* Ru2NbTi (P4/mmm, no. 123), (110) surface, t_film = 4.3 Å: DFT (PBEsol) vacuum work function 4.40 eV
* SnGe2SeTe2 (P3m1), (11-20) surface, 8.3 Å film: HSE06 hybrid DFT electron affinity (EA) 3.93 eV
* Li2Sc2Te3Se (R3m): revPBE formation energy from the elements -1.07 eV atom⁻¹
* ordered Zr0.5Ti0.5Si, film, in (100) orientation,, thickness: approx. 7 Å, indexing: ordered cell: DFT (PBE) vacuum work function 3.73 eV
* PtNi (R-3m, no. 166): DFT-LDA total magnetic moment per atom 0.48 Bohr magnetons per atom; vs measured: PtNi (disordered, Fm-3m): saturation moment per atom 0.25 μB (disordered, vibrating sample magnetometer)
* Bi2Te2Se (R-3m): PBE+D3(BJ) unit-cell parameter a 4.297 Å, lattice parameter c 29.75 Å, mass density 7.874 g/cc, mean NN distance 3.058 Å, mean spacing of neighbouring layers 9.918 Å; vs measured: a = 4.281, c = 29.922 Å (powder X-ray diffraction), density 8.08 g/cm³ (kawazulite, calculated from X-ray cell)
* tolbachite (CuCl2): LDA+U total magnetic moment per atom 0.33 Bohr magnetons per atom
* In10Al2AsPSb10 (P1): DFT-LDA mean nearest-neighbour (NN) distance of arsenic for a coordination number of 4 2.663 Å